First-principles data

- δ-Sb2Te: r2SCAN+rVV10 net magnetic moment 0.0 μB/atom
- Cu2GaAlS4 (I-4): r2SCAN meta-GGA net magnetic moment 0.0 μB/atom
- Zn3O2 (P-4m2): r2SCAN meta-GGA net magnetic moment 0.0 μB/atom
- La5As4H (I4/m): r2SCAN meta-GGA net magnetic moment 0.0 μB/atom
- CrRu4Ga2Al (I41/amd): r2SCAN meta-GGA net magnetic moment 0.2 μB/atom
- Mn2ZrS4 (P4122): r2SCAN+rVV10 net magnetic moment 0.0 μB/atom
- ZrSnGe2 (Pmm2): r2SCAN meta-GGA net magnetic moment 0.0 μB/atom
- GdIrO3 (Cmcm): r2SCAN meta-GGA net magnetic moment 0.0 μB/atom
- Co2GeAs (P-6m2): r2SCAN meta-GGA (remark: the magnetic order is undecided) net magnetic moment 0.0 μB/atom
- Gd2IrO5 (C2/m): r2SCAN meta-GGA (remark: the magnetic order is undecided) net magnetic moment 0.0 μB/atom
- Cr2CuAs2 (P3m1): r2SCAN+rVV10 net magnetic moment 0.0 μB/atom
- YCo4Si (Cmmm): r2SCAN meta-GGA net magnetic moment 0.0 μB/atom; vs experimental value: YCo4Si (alloy, P6/mmm): saturation moment per atom = 0.4491 μB (5 K, SQUID saturation magnetisation)
- ScIn2N3 (P63mc): r2SCAN meta-GGA net magnetic moment 0.0 μB/atom
- Ti4CO2 (I4/mmm): r2SCAN+rVV10 net magnetic moment 0.0 μB/atom
- ScCoBi7 (P3m1): r2SCAN+rVV10 net magnetic moment 0.0 μB/atom
- K18BiP5 (P-6m2): r2SCAN+rVV10 net magnetic moment 0.0 μB/atom
- Ca3Sb (Pnma): r2SCAN meta-GGA net magnetic moment 0.2 μB/atom
- Ho2(SO4)3 (Pbcn): r2SCAN meta-GGA (remark: 4f moments left out) net magnetic moment 0.0 μB/atom
- Cs26Al2P6Te7 (P-3): r2SCAN meta-GGA net magnetic moment 0.0 μB/atom
- ZnMnSn2N4 (I-4): r2SCAN+rVV10 net magnetic moment 0.0 μB/atom
- BiTaSe4 (P-1): r2SCAN+rVV10 net magnetic moment 0.0 μB/atom
- Co2NiAl2 (I4mm): GGA-PBEsol (remark: the magnetic order is undecided) net magnetic moment 0.2 μB/atom
- Y2Cr3Sn5 (Pmmn): r2SCAN meta-GGA net magnetic moment 0.4 μB/atom
- CrCoIrPdPtZn3 (P4mm): r2SCAN meta-GGA net magnetic moment 0.2 μB/atom